First-principles data

DFT (PBE) run on trigonal AuAgSn₂ [P3m1] finished: density of states within about 0.4 eV of the Fermi level = 0.371 states/eV per atom
DFT (PBEsol) run on CrTaS4 [Cmmm], -1.5% uniaxial strain along [010] finished: lattice constant a = 7.990 Å, lattice constant b = 8.035 Å, lattice constant c = 3.408 Å, density = 5.483 g/cm³, mean distance to the nearest neighbour = 2.327 Å, shortest distance from Cr to its first shell of neighbours = 2.300 Å
DFT-LDA run on hexagonal VMoS₂Se₂ [P6̄m2], same cell size and shape as WMoS₂Se₂ finished: net moment = 0.07 μB per atom
PET-OMat-S (machine-learned potential) run on orthorhombic LaAsTe [Pnma], +1.2% equibiaxial strain in (001) finished: energy relative to the unstrained cell = 3.117 meV/atom, mean in-plane stress, positive in tension = 1.408 GPa
PBE+U run on orthorhombic TiSi₂O₆ [C222], C222 configuration, 67% heteroatomic pairs finished: volume = 16.2 Å³ per atom
PET-OMat-S (machine-learned potential) run on tetragonal K₄Cd₂CS₂ [P4/mmm], 1.5 GPa finished: volume = 26.2 Å³ per atom
DFT-LDA run on GaIn2Sb2As [P3m1] finished: volume = 29.6 Å³ per atom
DFT (PBE) run on cubic Ba₂PbTiO₆ [Fm3̄m] (remark: doubtful) finished: computed band gap = 1.32 eV
DFT-LDA run on trigonal Pt₃SSe₅ [P3m1], +3% equibiaxial strain in (0001), other strain components zero finished: density of states within about 0.2 eV of the Fermi level = 0.239 states/eV per atom, energy relative to the unstrained cell = 26.36 meV/atom, mean in-plane stress, positive in tension = 6.965 GPa
DFT (PBE) run on vacancy-ordered double perovskite Cs₂SnCl₆, +1% equibiaxial strain in (001) finished: static permittivity = 6.8
MACE-MPA-0 (machine-learned potential) run on orthorhombic Na₂Ge₂Se₅ [Cmcm] finished: volume = 28.9 Å³ per atom [experiment: volume 27.66 Å³/atom (diffraction)]
rSCAN run on hexagonal MnSe [P6₃/mmc], +3.6% equibiaxial strain in (112̄0) (remark: not the ground state) finished: computed band gap = 0.00 eV [experiment: unstrained MnSe (NaCl type, Fm-3m): band gap 2.5 eV]
HSE06 hybrid DFT run on 2H-Si₀.₅Ge₀.₅ finished: computed smallest direct gap = 1.143 eV
MACE-MPA-0 (machine-learned potential) run on rhombohedral Pb₂SnTiO₆ [R3m] finished: energy relative to the P21/c structure = 2.72 meV/atom
MACE-MPA-0 (machine-learned potential) run on LaNbO4 [I41/a], +3% biaxial strain in the (001) plane, other dimensions held finished: energy relative to the unstrained cell = 21.13 meV/atom, mean in-plane stress, positive in tension = 7.121 GPa
RPBE run on tetragonal Pb₂ZrSnO₆ [P4mm] (remark: doubtful) finished: hole mass (harmonic mean over directions) = 0.789 m_e
rev-vdW-DF2 run on rhombohedral GaTe [R3m] finished: volume = 30.7 Å³ per atom [experiment: GaTe (C2/m): volume 29.94 Å³/atom (diffraction)]
DFT (PBEsol) run on orthorhombic SrHg₂Si₂ [Imm2], +1.2% equibiaxial strain in (001) finished: density of states within about 0.2 eV of the Fermi level = 0.316 states/eV per atom
SevenNet-0 (machine-learned potential) run on Hg4SeTe2S [Aem2], -2.25% biaxial strain in the (001) plane finished: energy relative to the unstrained cell = 2.384 meV/atom, mean in-plane stress, positive in tension = -0.533 GPa
HSE06@PBE run on cubic LaAlO₃, +2% equibiaxial strain in (001) finished: computed smallest direct gap = 5.027 eV [experiment: unstrained LaAlO3 (perovskite, R-3c): band gap 5.6 eV]
DFT (PBEsol) run on hexagonal ZnS [P6₃mc], +0.75% [0001] uniaxial strain finished: mean electron mass = 0.17 electron masses [experiment: unstrained ZnS (phase not stated): electron mass 0.28 m_e (at Γ)]
HSE06@PBE run on SrAl2HfO6 [I-42m], on the lattice of BaAl2HfO6 finished: computed band gap = 5.05 eV
DFT (PBE) run on trigonal Co₂NiSi₆ [P3̄m1], +2.4% [0001] uniaxial strain finished: lattice constant a = 3.781 Å, lattice constant c = 9.594 Å, density = 4.825 g/cm³, mean distance to the nearest neighbour = 2.326 Å, shortest distance from Si to its first shell of neighbours = 2.313 Å, longest distance from Si to its first shell of neighbours = 2.715 Å
DFT (PBE) run on HfNb3O8 [C2/m] finished: density of states within about 0.4 eV of the Fermi level = 0.528 states/eV per atom